At the PET-OMat-S+D3(BJ) (machine-learned potential) level, As4Se3Te3 (Cm) shows a volume of 25.0 Å³/atom. According to hybrid DFT (HSE06), ReCrB2 (Amm2) has a lowest optical phonon at the zone centre (negative if imaginary) of 178.2 cm⁻¹. At the PET-MAD-S 1.6 (machine-learned potential) level, RbK4F5 (C2/m) shows a bulk modulus of 34 GPa. According to PET-OMat-S (machine-learned potential), full-Heusler TiFe2Ge (Fm-3m) (in the unit cell of TiFe2Si) has a lowest optical phonon at the zone centre (negative if imaginary) of 258.8 cm⁻¹. At the rVV10 level, MoSnO2 (C2/m) shows a magnetic moment of 0.00 μB/atom. According to SCAN, L12 Pt3Ni (Pm-3m) has a volume of 13.8 Å³/atom. According to GAM, RbKLi2Te2 (P4mm) has a lowest optical phonon at the zone centre (negative if imaginary) of 57.11 cm⁻¹. At the DFT (r2SCAN) level, BaAu3Ga (I4mm) (in the unit cell of BaAu3Si) shows a mean distance to the nearest neighbour of 2.706 Å and a mean distance from the Ga site to its 5 nearest neighbours of 2.548 Å. At the DFT (PBEsol) level, Y2ScGaN (P4/mmm) shows a resistivity times mean free path, ρλ (in the basal plane) of 20.93 10⁻¹⁶ Ω m², a resistivity times mean free path, ρλ (along c) of 21.93 10⁻¹⁶ Ω m², a Poisson's ratio (Hill average) of 0.206, a longitudinal speed of sound in a polycrystal of 6.191 km/s, a transverse speed of sound in a polycrystal of 3.769 km/s and an elastic Debye temperature of 462.6 K. According to SevenNet-0 (machine-learned potential), Ca4Au4BiSb3 (P-43m) has a lowest optical phonon at the zone centre (negative if imaginary) of 37.93 cm⁻¹. At the DFT (PBEsol) level, Zr2Sn (I4/mmm) shows an elastic constant C13 of 82.93 GPa, an elastic constant C33 of 141.1 GPa, an elastic constant C44 of 73.44 GPa and a Poisson's ratio (Hill average) of 0.315. Measurements on NbO (Pm-3m) find a volume of 12.44 Å³/atom (diffraction). According to rev-vdW-DF2, niobium monoxide (R-3m) has a volume of 10.9 Å³/atom. At the MACE-MPA-0 (machine-learned potential) level, BaZnS2O8 (R-3) shows a lowest optical phonon at the zone centre (negative if imaginary) of 75.65 cm⁻¹. At the r²SCAN-L level, RuPtNiAl3 (P4mm) shows a density of states within about 0.2 eV of the Fermi level of 0.295 states/eV per atom. At the hybrid DFT (HSE06) level, Sc2RuCo3 (R-3m) shows a calculated band gap of 0.00 eV. According to revTPSS, SnRuGe (F-43m) has a formation energy of -0.01 eV/atom.